Calculated properties

PdVTi$_{2}$ (space group P4$_{2}$/mmc, #131) by PET-MAD-S 1.6 (machine-learned potential) -> volume 15 Å³/atom
CdCa$_{4}$SrSe$_{6}$ (space group C2/m, #12), -3.6% biaxial strain in the (010) plane by DFT (PBEsol) -> volume 24 Å³/atom
GaFeIrSc (space group F$\bar{4}$3m, #216) by MACE-MPA-0 (machine-learned potential) -> volume 15 Å³/atom
Ti$_{2}$N (dititanium nitride) (space group P$\bar{3}$m1, #164) by MS-B86bl -> volume 12 Å³/atom; vs observed: Ti2N (I41/amd): volume 12.58 Å³/atom (diffraction)
Zn$_{2}$PtHf$_{3}$ (space group P$\bar{3}$m1, #164) by SOGGA11 -> volume 19 Å³/atom
NbWS$_{2}$Se$_{2}$ (space group Cm, #8) by rVV10 -> volume 21 Å³/atom
Sb2Ga2Al3As7 (space group R3m) by PET-MAD-S 1.6 (machine-learned potential) -> volume 26 Å³/atom
Ti2ZrC3 (space group Immm) by r²SCAN+SOC -> volume 11 Å³/atom
CoTi$_{2}$H$_{2}$ (space group I4/mmm, #139) by MS-PBEl -> volume 10 Å³/atom
SnKFI$_{2}$ (space group P2$_{1}$/m, #11), -1.5% biaxial strain in the (001) plane by HSE06+D3(BJ) -> volume 30 Å³/atom
CuV$_{5}$ (space group Cmmm, #65) by PET-OMAD-S (machine-learned potential) -> volume 13 Å³/atom
Mg2CuSi2 (space group P4/mbm) by HSE06 hybrid DFT -> volume 17 Å³/atom
RuSrP (space group P4/nmm, #129) by HSE06 hybrid DFT -> volume 24 Å³/atom
cubic perovskite RbZnF3 (space group Pm-3m) by r2SCAN meta-GGA -> volume 14 Å³/atom; vs observed: RbZnF3 (P63/mmc): volume 14.50 Å³/atom (diffraction)
ordered Ga$_{0.6}$Al$_{0.4}$P$_{0.2}$As$_{0.8}$ (space group R3m, #160), -2.4% uniaxial strain along [11-20] by DFT (PBEsol) -> volume 22 Å³/atom
CrTi$_{5}$Se$_{6}$ (space group P$\bar{3}$1m, #162) by r2SCAN meta-GGA (remark: doubtful: it relaxed to a cell whose proportions differ from the given one's by over 8%) -> volume 18 Å³/atom
HfTa2Mo (space group P4/mmm) by WC -> volume 18 Å³/atom
YAuSTe (space group R-3m) by r²SCAN+D3(BJ) -> volume 26 Å³/atom
Rh$_{2}$LiSi (space group Fm$\bar{3}$m, #225) by AM05 -> volume 12 Å³/atom
Mo$_{3}$Ti$_{5}$ (space group Im$\bar{3}$m, #229) by EAM (force field) -> volume 17 Å³/atom
MgSnO$_{3}$ (magnesium metastannate) (space group P2$_{1}$/m, #11) by BEEF-vdW -> volume 14 Å³/atom
GaCsSbH (space group P3m1, #156) by optB88-vdW -> volume 29 Å³/atom
Li2CdGeSe2S2 (space group P1) by DFT (PBEsol) -> volume 23 Å³/atom
CaNb$_{2}$O$_{6}$ (calcium metaniobate) (space group C2/m, #12) by DFT (PBEsol) -> volume 14 Å³/atom; vs observed: CaNb2O6 (Pbcn): volume 12.41 Å³/atom (diffraction)
alpha-quartz silica (space group P3$_{2}$21, #154) by r2SCAN meta-GGA -> volume 13 Å³/atom; vs observed: volume 12.58 Å³/atom (diffraction)
Ga$_{2}$Ir (space group Immm, #71) by MACE-MPA-0 (machine-learned potential) -> volume 17 Å³/atom; vs observed: Ga2Ir (Cmcm): volume 15.32 Å³/atom (diffraction)
Cu$_{6}$NbTi (space group P4/mmm, #123) by DFT (PBEsol) -> volume 13 Å³/atom
ZrAg$_{2}$KCsS$_{4}$ (space group P2, #3) by SCAN+rVV10 -> volume 27 Å³/atom
In3GaAl2N6 (space group P3m1) by SCAN+rVV10 -> volume 13 Å³/atom
SrCaRu2SiGe (space group P4mm) by r2SCAN meta-GGA -> volume 22 Å³/atom
NaLaIn2Cl6 (space group R3) by rev-vdW-DF2 -> volume 31 Å³/atom
Nb2WCN2 (space group Pm) by r²SCAN+SOC -> volume 11 Å³/atom